Simulation summary

[r²SCANh] CuCrF6 (R-3): volume = 11.0 Å³ per atom
[HSE06] LiBF4 (I41/a): calculated Eg^dir = 11.23 eV
[r²SCAN] CsMnAs (P4/nmm): highest magnetic moment on any atom = 4.11 Bohr magnetons, spontaneous magnetization = 0.00 T, energy of the lowest non-ferromagnetic order relative to the ferromagnetic state = -322.1 meV per magnetic atom [experimental value: ordered moment 4.07 μB (powder, for Mn, 10 K, neutron diffraction)]
[r²SCAN+rVV10] PaHfTe4 (P2/m) (remark: the magnetic order is undecided): highest magnetic moment on any atom = 0.81 Bohr magnetons, spontaneous magnetization = 0.06 T, absolute spin polarisation at the Fermi level = 84 %, energy of the lowest non-ferromagnetic order relative to the ferromagnetic state = 0.0 meV per magnetic atom
[r²SCAN+rVV10] BiAl2AsO6 (R3): calculated density = 5.54 g cm⁻³, energy relative to competing phases = 42 meV/atom, cohesive energy = 5.36 eV/atom
[r²SCAN] LuMoO4(OH) (P-1): r2SCAN electronic dielectric constant = 3.87
[r²SCAN] NaGeH3 (P213): calculated density = 1.96 g cm⁻³, cohesive energy = 2.43 eV/atom
[r²SCAN+U] PrFeO3 perovskite (remark: 4f moments left out): highest magnetic moment on any atom = 3.93 Bohr magnetons, spontaneous magnetization = 0.00 T, energy of the lowest non-ferromagnetic order relative to the ferromagnetic state = -234 meV per magnetic atom [experimental value: saturation magnetisation 0.0071 T (orthorhombically distorted perovskite)]